α-NiS (space group P63/mmc), -1% biaxial strain in the (0001) plane
functional: MACE-MPA-0 (machine-learned potential)
remark: without LO-TO splitting
top zone-centre optical mode: 267 cm-1
experiment: unstrained NiS (R3m): highest zone-centre phonon 370 cm⁻¹ (Raman)

W2SiGeO8 (space group Pm)
functional: DFT-LDA
remark: doubtful: it includes the strain energy of another functional's geometry
E_f: -2.4 eV atom⁻¹

Li2SbNbO6 (space group R-3), -0.75% uniaxial strain along [0001]
functional: HSE06@PBE
calculated minimum direct energy gap: 5.232 eV

PdCoSi4 (space group P4/mmm), +2.25% biaxial strain in the (001) plane
functional: DFT-LDA
calculated energy band gap: 0.0 eV